{"formula": "C5FeO5", "sg": "C2/c", "case": "(001) biaxial strain, ε = +2%", "xc": "LDA", "remark": "doubtful", "hole mass (harmonic mean over directions) [m_e]": 7.090}
{"formula": "WCl6", "sg": "R-3", "case": "at 4.5 GPa", "xc": "rev-vdW-DF2", "volume [Å³/atom]": 21.1, "experiment": "WCl6 (R-3) at ambient pressure: volume 25.50 Å³/atom (diffraction)"}
{"formula": "Sr2HfTiO6", "sg": "I4/m", "case": "+3% shear deformation between [001] and [110]", "xc": "HSE", "electron effective mass [m_e]": 0.70}
{"formula": "C14 Laves phase TaCo2", "case": "(0001) biaxial strain, ε = -1%", "xc": "r²SCAN", "volume [Å³/atom]": 12.2, "experiment": "unstrained TaCo2 (Fd-3m): volume 12.59 Å³/atom (diffraction)"}
{"formula": "C28H30O2S2", "sg": "P-1", "case": "at 4 GPa", "xc": "r2SCAN+D3(BJ)", "remark": "doubtful: the cell isn't fully relaxed", "calculated band gap [eV]": 0.48}
{"formula": "TaWCoAl6", "sg": "P2", "xc": "GGA-PBEsol", "density of states within about 0.2 eV of the Fermi level [states/eV per atom]": 0.496}
{"formula": "CuSiO3", "sg": "Pmma", "xc": "r2SCAN+rVV10", "remark": "not the ground state", "largest spin moment on one atom [μB]": 0.696}
{"formula": "Ta2Zn", "sg": "Fmmm", "case": "+1% uniaxial strain along [010]", "xc": "r²SCAN", "reflectance at 589 nm [%]": 51.49, "refractive index at 589 nm": 2.923, "extinction coefficient at 589 nm": 2.952, "refractive index at 193 nm": 1.530, "extinction coefficient at 193 nm": 2.379}
{"formula": "Pb5Mg2Se2Te5", "sg": "R3m", "case": "+0.5% biaxial strain in the (0001) plane", "xc": "GGA-PBEsol", "energy relative to the unstrained cell [meV/atom]": 0.305, "mean in-plane stress, positive in tension [GPa]": 0.338}
{"formula": "Mg2V3O8", "sg": "C2/m", "case": "-3% biaxial strain in the (001) plane", "xc": "HSE", "magnetic moment [μB/atom]": 0.08}
{"formula": "Tl2VSCl5", "sg": "I4mm", "xc": "r²SCAN", "hole mass (harmonic mean over directions) [m_e]": 0.742}
{"formula": "CrRhNi2", "sg": "F222", "case": "(001) biaxial strain, ε = +2.4%", "xc": "MACE-MPA-0 (machine-learned potential)", "volume [Å³/atom]": 12.3}
{"formula": "GeH3Cl", "sg": "Cmc21", "case": "+1% biaxial strain in the (001) plane", "xc": "HSE06+D3", "electron effective mass [m_e]": 0.58}
{"formula": "delafossite CuInO2", "sg": "R-3m", "case": "-1.5% uniaxial strain along [1-100]", "xc": "LDA", "energy relative to the unstrained cell [meV/atom]": 1.238, "uniaxial stress, positive in tension [GPa]": -1.968}
{"formula": "Y2Ru2O7", "sg": "Fd-3m", "case": "(001) biaxial strain, ε = -1%", "xc": "GGA-PBEsol", "remark": "doubtful", "volume [Å³/atom]": 11.5}
{"formula": "SrMnTeO6", "sg": "P312", "xc": "HSE", "volume [Å³/atom]": 13.4}